LuNbO2Se2 in P-4m2, no. 115, at 4 GPa
functional: LDA
V/N: 17.4 Å³ per atom

MgAl2O4 in Pnma, no. 62
functional: PBE
V/N: 9.3 Å³ per atom
observed: MgAl2O4 (Fd-3m): volume 9.87 Å³/atom (diffraction)

HfZr2VS8 in P3m1
functional: rev-vdW-DF2
V/N: 21.0 Å³ per atom

VCoNiSi6 in I4mm, no. 107, +2% biaxial strain in the (001) plane
functional: MACE-MPA-0 (machine-learned potential)
V/N: 14.1 Å³ per atom

SiGe in P63/mmc, at 4.5 GPa
functional: PBE
V/N: 17.3 Å³ per atom

AlB3N4 in P-6m2, no. 187
functional: rVV10
V/N: 11.0 Å³ per atom

BaMnZn2 in P4/mmm, no. 123, no spin
functional: PBEsol
V/N: 18.6 Å³ per atom

orthorhombic tridymite (SiO2) in C2221
functional: r²SCAN
V/N: 14.9 Å³ per atom
observed: volume 15.08 Å³/atom (diffraction)

SnGeSi in Cm, no. 8, +1.6% biaxial strain in the (001) plane
functional: PBE
V/N: 26.9 Å³ per atom

PtPdSi2 in Pmc21, +1.5% uniaxial strain along [010]
functional: PBE
V/N: 15.3 Å³ per atom

tetragonal HfO2, -3% biaxial strain in the (001) plane
functional: PBEsol
V/N: 10.3 Å³ per atom
observed: unstrained HfO2 (P21/c): volume 11.53 Å³/atom (diffraction)

wurtzite AlN in P63mc, no. 186
functional: PBEsol
V/N: 10.5 Å³ per atom
observed: volume 10.43 Å³/atom (diffraction)

Ga2ScBN4 in Pm, no. 6
functional: PBEsol
V/N: 10.6 Å³ per atom

Pb3S2Se in P-3m1
functional: PBE
V/N: 28.1 Å³ per atom

SiSn in R3m, -0.5% biaxial strain in the (0001) plane
functional: PET-OMat-S (machine-learned potential)
V/N: 27.6 Å³ per atom

In6GeS in P-6m2, no. 187, at 0.5 GPa
functional: MACE-MPA-0 (machine-learned potential)
V/N: 30.5 Å³ per atom

TiTaMo6 in P4/mmm, no. 123, at 3 GPa
functional: rSCAN
V/N: 15.7 Å³ per atom

TaNb5Mo6Al4 in C2, -1.2% biaxial strain in the (001) plane
functional: PBE
V/N: 16.1 Å³ per atom

In2Ga3AlAs6 in P1, no. 1, -2.4% biaxial strain in the (001) plane
functional: r²SCAN
V/N: 23.6 Å³ per atom

2H-AgAlO2
functional: CHGNet 0.3.0 (machine-learned potential)
V/N: 11.4 Å³ per atom
observed: volume 11.09 Å³/atom (diffraction)

1T-HfSe2 in P-3m1, +1.6% biaxial strain in the (0001) plane
functional: optB88-vdW
V/N: 26.0 Å³ per atom

LiHfZr2 in Pmm2, no. 25, at 6 GPa
functional: PBEsol
V/N: 19.4 Å³ per atom

SnGeSb4Te8 in Cm, -2.4% biaxial strain in the (001) plane
functional: PBEsol
V/N: 31.2 Å³ per atom

K6OBr4 in R-3c, no. 167
functional: r²SCAN
V/N: 32.5 Å³ per atom